We ran PBE+D3(BJ) on WMoP2I2 (space group No. 187) (at p = 8 GPa) and found that its volumetric change is -7.584 %.

We ran vdW-DF2 on CoCu$_{3}$ (space group R-3m, no. 166) and found that its D(E) averaged from about 0.2 eV below to about 0.2 eV above E$_{F}$ is 0.633 states/eV per atom, its average band velocity magnitude at E$_{F}$ is 4.610 10⁵ m/s, its spin polarization P close to the Fermi level is -50.98 % and its max. atomic spin moment m$_{s}$ is 1.702 μ_B.

When Si$_{2}$CGe (space group Cm, no. 8) (+2% biaxial strain in (001), no Poisson relaxation) is calculated with GFN1-xTB (tight binding), the computed lowest direct bandgap is 0.242 eV.

When NaZnHBr2 (space group Pmmm) (at 10 GPa) is calculated with DFT (PBEsol), the directional harmonic mean hole mass ⟨1/m$_{h}$*⟩⁻¹ is 0.689 m_0.

When Pb$_{3}$Sn$_{2}$TiO$_{9}$ (space group Pm, no. 6) (-0.8% isotropic strain within the (001) plane) is calculated with AM05, the directional harmonic mean hole mass ⟨1/m$_{h}$*⟩⁻¹ is 0.787 m_0.

We ran PW91 on La$_{4}$FeRu$_{3}$Si$_{4}$ (space group I-42m, no. 121) and found that its computed band gap is 0.0 eV.

When BaSrOS (space group P4/mmm, no. 123) is calculated with MACE-MPA-0+D3(BJ) (machine-learned potential), the elastic stiffness c44 is 22.62 GPa, the ν$_{VRH}$ is 0.254, the isotropic aggregate V$_{P}$ is 4.603 km/s, the polycrystalline transverse sound velocity is 2.644 km/s and the Debye temperature derived from elastic moduli is 300.4 K.

We ran DFT (PBEsol) on cubic perovskite potassium niobium oxide (under +0.75% shear between [001] and [110]) and found that its mean nearest-neighbour distance is 2.155 Å, its distance from potassium to the closest atom in its first coordination shell is 2.809 Å and its largest K–ligand distance in the first coordination shell is 2.824 Å.

We ran SevenNet-l3i5 (machine-learned potential) on SnGe$_{2}$SiO$_{8}$ (space group P3, no. 143) and found that its formation enthalpy is -1.8 eV per atom.

When CdHg$_{3}$S$_{3}$Te (space group P3m1, no. 156) is calculated with Stillinger-Weber (force field), the G$_{Hill}$ is 22.19 GPa, the aggregate Young's modulus Y (VRH) is 59.07 GPa, the elastic stiffness c11 is 86.75 GPa, the elastic stiffness c12 is 43.19 GPa, the elastic stiffness c13 is 41.80 GPa and the elastic stiffness c33 is 97.93 GPa.

We ran DFT-LDA on CdI2-type hafnium disulphide (+1.5% isotropic strain within the (0001) plane) and found that its strain energy E$_{s}$ is 5.018 meV per atom and its average in-plane stress (σ$_{xx}$ + σ$_{yy}$)/2 (tensile > 0) is 2.535 GPa.

We ran DFT (PBEsol) on ordered Mg$_{0.5}$Zn$_{0.5}$Te (space group P3m1, no. 156) and found that its cell length a is 4.393 Å, its c-axis length is 7.295 Å, its crystal density is 4.697 g/cc and its mean nearest-neighbour distance is 2.667 Å.

When anatase (titania) (under +3% shear between [100] and [001]) is calculated with PET-OMat-S (machine-learned potential) (remark: without LO-TO splitting), the ω$_{max}$(Γ) is 609 cm^-1. Experiment gives unstrained TiO2 (anatase, I41/amd) a highest zone-centre phonon of 639 cm⁻¹ (powder, Raman).

When RbScNb$_{2}$O$_{6}$ (space group I-42m, no. 121) is calculated with MACE-MPA-0 (machine-learned potential), the formation enthalpy is -2.6 eV per atom.

When MnNb2O6 (space group P42/mnm) (+1.6% uniaxial strain along [110]) is calculated with LDA+U, the max. atomic spin moment m$_{s}$ is 4.498 μ_B.

When CdMg$_{2}$Se$_{3}$ (space group P-3m1, no. 164) is calculated with RPBE, the computed lowest direct bandgap is 1.614 eV.

We ran HSE06 hybrid DFT on LaScO3 (space group P-3m1) and found that its computed lowest direct bandgap is 4.673 eV. Experimentally, LaScO3 (Pnma) has a band gap of 6.0 eV (onset of optical conductivity).

When InSbNi$_{2}$O$_{6}$ (space group R3, no. 146) (-2% isotropic strain within the (0001) plane) is calculated with DFT (PBEsol), the max. atomic spin moment m$_{s}$ is 1.361 μ_B, the strain energy E$_{s}$ is 8.121 meV per atom and the average in-plane stress (σ$_{xx}$ + σ$_{yy}$)/2 (tensile > 0) is -5.767 GPa. Measurements on unstrained InSbNi2O6 (trigonal corundum-related Ni3TeO6 type, R3) find an ordered moment of 1.89 μB (for Ni, 1.7 K, neutron powder diffraction).

When TaGeSi (space group I4mm) is calculated with RPBE, the D(E) averaged from about 0.2 eV below to about 0.2 eV above E$_{F}$ is 0.289 states/eV per atom.

When C40 moly disilicide is calculated with HSE06 hybrid DFT, the computed band gap is 0.6 eV.

When ordered ZnSe$_{0.5}$Te$_{0.5}$ (space group R3m, no. 160) is calculated with DFT (PBE) (remark: without LO-TO splitting), the ω$_{max}$(Γ) is 204 cm^-1.

We ran PET-OMat-S (machine-learned potential) on Fe$_{4}$PtNi$_{3}$ (space group C2/m, no. 12) (+2% biaxial strain in (001), no Poisson relaxation) and found that its strain energy E$_{s}$ is 12.13 meV per atom and its average in-plane stress (σ$_{xx}$ + σ$_{yy}$)/2 (tensile > 0) is 7.650 GPa.

We ran DFT-LDA on Ta$_{4}$GeC$_{3}$ (space group P-43m, no. 215) and found that its D(E) averaged from about 0.2 eV below to about 0.2 eV above E$_{F}$ is 0.363 states/eV per atom.

When NdTiO$_{2}$S (space group P4/mmm, no. 123) is calculated with DFT (PBE), the magnetization M is 0.7 Bohr magnetons per atom.

When FeCo$_{3}$B$_{2}$ (space group Fmm2, no. 42) is calculated with SevenNet-l3i5 (machine-learned potential), the formation enthalpy is -0.3 eV per atom.

We ran WC on W$_{2}$Mo$_{2}$GeSi$_{7}$ (space group P4mm, no. 99) (-1.2% isotropic strain within the (001) plane) and found that its D(E) averaged from about 0.4 eV below to about 0.4 eV above E$_{F}$ is 0.136 states/eV per atom.

We ran EAM (force field) on Ti2TaMo3 (space group Cmmm) (+2% biaxial strain in the (001) plane) and found that its strain energy E$_{s}$ is 13.39 meV per atom and its average in-plane stress (σ$_{xx}$ + σ$_{yy}$)/2 (tensile > 0) is 6.222 GPa.

When MgCoO$_{2}$ (space group R-3m, no. 166) is calculated with rigid-ion Morse (force field), the bulk elastic modulus is 164 GPa.

When NaCl (space group Fm-3m) (on the lattice of NaBr) is calculated with DFT (PBEsol) (remark: without LO-TO splitting), the ω$_{max}$(Γ) is 98 cm^-1. In experiments on NaCl (Fm-3m), the highest zone-centre phonon is 164 cm⁻¹ (film, far-infrared transmission).

When YScGa$_{4}$N$_{6}$ (space group Cm, no. 8) (-0.8% isotropic strain within the (100) plane) is calculated with r2SCAN meta-GGA, the cell volume per atom is 13 Å^3/atom.

We ran HSE06 hybrid DFT on RbCuVN2 (space group P-4m2) and found that its max. atomic spin moment m$_{s}$ is 1.086 μ_B.

When InGaAsSb (space group Pmm2) is calculated with DFT (PBE) (remark: doubtful: it includes the strain energy of another functional's geometry), the formation enthalpy is -0.2 eV per atom.